| Formula | Space group | System | experiment | Functional | Remark | Result |
|---|---|---|---|---|---|---|
| InSb₃Se₆ | Cm | - | - | PBE+D3(BJ) | - | lattice constant a 6.961 Å; lattice constant b 4.019 Å; lattice constant c 18.68 Å |
| Fe2Mn | P-3m1 | - | - | DFT (PBEsol) | not the ground state; doubtful | lattice constant a 2.426 Å; lattice constant c 5.966 Å |
| S-phase MgCuAl₂ | - | substitutional nickel on the copper site (Ni_Cu), x_Ni = 25% | - | DFT (PBE) | - | lattice constant a 3.989 Å; lattice constant b 9.247 Å; lattice constant c 7.130 Å; mean distance from the doped site to its 9 nearest neighbours 2.561 Å; change in volume per atom -1.155 % |
| AlNbO₄ (aluminium niobate) | Cmmm | - | - | r2SCAN meta-GGA | - | lattice constant a 6.378 Å; lattice constant b 6.491 Å; lattice constant c 2.986 Å; density 4.940 g/cm³; mean distance to the nearest neighbour 1.938 Å; mean distance from Nb to its 6 nearest neighbours 1.980 Å |
| AuH₄CoO₄ | P1̄ | two-dimensional crystal, 1L nanosheet | - | rVV10 | doubtful: the cells may differ in a second way, such as a distortion that only some of them made, so their differences needn't come from the stated change | lattice constant a 2.907 Å; lattice constant b 6.893 Å |
| KNaLi₆Pb₂O₈ | P1 | substitutional silver on the lithium site (Ag_Li) (site 5 of 6), site fraction 1/12 | - | r2SCAN meta-GGA | - | lattice constant a 5.886 Å; lattice constant b 6.075 Å; lattice constant c 6.846 Å; mean distance from the doped site to its 4 nearest neighbours 2.283 Å; change in volume per atom 2.801 % |
| double perovskite Ba₂CaIrO₆ | - | - | a = 8.364 Å (298 K, diffraction) | DFT (PBE) | not the ground state | lattice constant a 8.467 Å |
| WSiC₂ | P6₃mc | - | - | DFT (PBE) | - | lattice constant a 3.108 Å; lattice constant c 11.27 Å |
| Zn₂SnGeO₆ | R3 | - | - | DFT (PBE) | - | lattice constant a 5.207 Å; lattice constant c 13.75 Å |
| In₄PAs₂Sb | R3m | - | - | DFT (PBE) | - | lattice constant a 4.411 Å; lattice constant c 43.32 Å |
| Sn2STe | R-3m | - | - | DFT (PBEsol) | - | lattice constant a 4.258 Å; lattice constant c 20.62 Å |
| HfSi4C5 | I-4 | - | - | r2SCAN meta-GGA | - | lattice constant a 7.076 Å; lattice constant c 4.524 Å |
| intermetallic ZrMo₂ | I4₁/amd | -0.8% biaxial strain in the (001) plane | - | DFT (PBEsol) | - | lattice constant a 5.282 Å; lattice constant c 7.603 Å |
| CdNi₃O₄ (cadmium nickel oxide) | Pm3̄m | - | - | DFT (PBEsol) | - | lattice constant a 4.331 Å |
| TaSnS₂Se₂ | Pm | substitutional chlorine on the selenium site (Cl_Se) (next to 2 Sn and 1 Ta), site fraction 1/8 | - | r2SCAN+D3(BJ) | - | lattice constant a 5.928 Å; lattice constant b 3.629 Å; lattice constant c 6.671 Å; mean distance from the doped site to its 3 nearest neighbours 2.757 Å; change in volume per atom 0.194 % |
| Ti₂NbN₃ (titanium niobium nitride) | I4/mmm | substitutional tantalum on the niobium site (Ta_Nb), site fraction 1/5 | - | DFT (PBEsol) | - | lattice constant a 3.025 Å; lattice constant c 12.79 Å; mean distance from the doped site to its 6 nearest neighbours 2.117 Å; change in volume per atom 0.062 % |